First-principles data

| compound | space group | observed | functional | result |
|---|---|---|---|---|
| Ti3TaNbRu5 | Pm | - | MACE-MPA-0 (machine-learned potential) | arithmetic mean of the Voigt and Reuss shear moduli 54.32 GPa; Young's modulus (Voigt–Reuss–Hill average) 150.4 GPa; maximum phonon frequency at Γ (simulation cell) 292.0 cm^-1; ΔE_mix vs. P2/m Ti3Nb2Ru5 and P2/m Ti3Ta2Ru5 1.351 meV atom⁻¹; νH 0.385; polycrystalline longitudinal sound velocity 5.340 km/s |
| monoclinic ordered Sn0.5Ge0.5Sb2Se4 | Cm, monoclinic | - | PET-OMAD-S+D3(BJ) (machine-learned potential) | arithmetic mean of the Voigt and Reuss shear moduli 22.94 GPa; Young's modulus (Voigt–Reuss–Hill average) 57.63 GPa |
| trigonal InAsCrO6 | P312, trigonal | - | MACE-MPA-0 (machine-learned potential) | arithmetic mean of the Voigt and Reuss shear moduli 72.77 GPa; Young's modulus (Voigt–Reuss–Hill average) 188.3 GPa; maximum phonon frequency at Γ (simulation cell) 597.8 cm^-1; νH 0.294; polycrystalline longitudinal sound velocity 6.633 km/s; speed of sound (shear waves, polycrystal) 3.583 km/s |
| zinc-blende MgO | - | MgO (cubic, Fm-3m): Young's modulus = 320 GPa; MgO (periclase, Fm-3m): shear modulus = 130 GPa (298 K) | r2SCAN meta-GGA | arithmetic mean of the Voigt and Reuss shear moduli 50.78 GPa; Young's modulus (Voigt–Reuss–Hill average) 134.3 GPa; C11 155.6 GPa; C12 111.0 GPa; C44 87.22 GPa |
| Al2Ga2CO4 | Cc | - | MACE-MPA-0 (machine-learned potential) | arithmetic mean of the Voigt and Reuss shear moduli 48.94 GPa; Young's modulus (Voigt–Reuss–Hill average) 125.4 GPa; maximum phonon frequency at Γ (simulation cell) 763.5 cm^-1; ΔE_mix vs. Cmc21 Al4CO4 and Cmc21 Ga4CO4 -9.990 meV atom⁻¹; νH 0.281; polycrystalline longitudinal sound velocity 6.543 km/s |
| HfZr3CN3 | Amm2 | - | PET-OMAD-S (machine-learned potential) | arithmetic mean of the Voigt and Reuss shear moduli 145.2 GPa; Young's modulus (Voigt–Reuss–Hill average) 361.2 GPa; maximum phonon frequency at Γ (simulation cell) 618.3 cm^-1; ΔE_mix vs. Cmmm Hf4CN3 and Cmmm Zr4CN3 -5.560 meV atom⁻¹ |
| triclinic Al3Ga2InAs4P2 | P1, triclinic | - | MACE-MPA-0+D3(BJ) (machine-learned potential) | arithmetic mean of the Voigt and Reuss shear moduli 36.80 GPa; Young's modulus (Voigt–Reuss–Hill average) 96.22 GPa; maximum phonon frequency at Γ (simulation cell) 410.7 cm^-1; ΔE_mix vs. Cm InGa2Al3P6 and Cm InGa2Al3As6 -4.781 meV atom⁻¹; νH 0.307; theoretical Vickers hardness (Hv, empirical model) 5.557 GPa |
| monoclinic In6Te2Se3S | Cm, monoclinic | - | PET-OMAD-S+D3(BJ) (machine-learned potential) | arithmetic mean of the Voigt and Reuss shear moduli 14.94 GPa; Young's modulus (Voigt–Reuss–Hill average) 38.24 GPa; νH 0.280 |
| MoSiC2 | P63mc | - | PET-OMat-S (machine-learned potential) | arithmetic mean of the Voigt and Reuss shear moduli 70.92 GPa; Young's modulus (Voigt–Reuss–Hill average) 190.5 GPa; C11 283.1 GPa; C12 155.9 GPa; C13 137.2 GPa; C33 408.2 GPa |
| tetragonal WGeSi | I4mm, tetragonal | - | PET-OMat-S (machine-learned potential) | arithmetic mean of the Voigt and Reuss shear moduli 138.9 GPa; Young's modulus (Voigt–Reuss–Hill average) 334.7 GPa; C11 326.0 GPa; C12 137.5 GPa; C13 91.78 GPa; C33 410.2 GPa |
| alpha-GeTe | R3m, rhombohedral | shear modulus = 20 GPa (resonant ultrasound spectroscopy at room temperature), Young's modulus = 50.9 GPa (resonant ultrasound spectroscopy at room temperature) | GGA-PBEsol | arithmetic mean of the Voigt and Reuss shear moduli 33.79 GPa; Young's modulus (Voigt–Reuss–Hill average) 80.07 GPa; C11 105.3 GPa; C12 17.92 GPa; C13 23.79 GPa; C33 54.41 GPa |
| orthorhombic ordered AlP0.5As0.5 | Pmn2_1, orthorhombic | - | MACE-MPA-0 (machine-learned potential) | arithmetic mean of the Voigt and Reuss shear moduli 39.90 GPa; Young's modulus (Voigt–Reuss–Hill average) 104.3 GPa; νH 0.308; theoretical Vickers hardness (Hv, empirical model) 6.024 GPa; polycrystalline longitudinal sound velocity 6.891 km/s; speed of sound (shear waves, polycrystal) 3.632 km/s |
| rhombohedral Li2GeWO6 | R-3, rhombohedral | - | PET-OMAD-S (machine-learned potential) | arithmetic mean of the Voigt and Reuss shear moduli 102.4 GPa; Young's modulus (Voigt–Reuss–Hill average) 253.0 GPa; C11 272.9 GPa; C12 53.18 GPa; C13 127.2 GPa; C33 301.6 GPa |
| monoclinic ordered CdBiO2Br0.5Cl0.5 | Pm, monoclinic | - | MACE-MPA-0+D3(BJ) (machine-learned potential) | arithmetic mean of the Voigt and Reuss shear moduli 19.72 GPa; Young's modulus (Voigt–Reuss–Hill average) 52.32 GPa; maximum phonon frequency at Γ (simulation cell) 542.8 cm^-1; ΔE_mix vs. P21/m CdBiO2Cl and P21/m CdBiO2Br 1.017 meV atom⁻¹; νH 0.327; polycrystalline longitudinal sound velocity 3.318 km/s |
| rhombohedral Ga3In4PAs6 | R3m, rhombohedral | - | SevenNet-0 (machine-learned potential) | arithmetic mean of the Voigt and Reuss shear moduli 21.33 GPa; Young's modulus (Voigt–Reuss–Hill average) 55.92 GPa; C11 81.10 GPa; C12 35.78 GPa; C13 31.75 GPa; C33 82.81 GPa |
| trigonal VZrHfN3 | P3m1, trigonal | - | PET-OMat-S (machine-learned potential) | arithmetic mean of the Voigt and Reuss shear moduli 130.8 GPa; Young's modulus (Voigt–Reuss–Hill average) 330.4 GPa; C11 383.6 GPa; C12 139.2 GPa; C13 165.7 GPa; C33 384.0 GPa |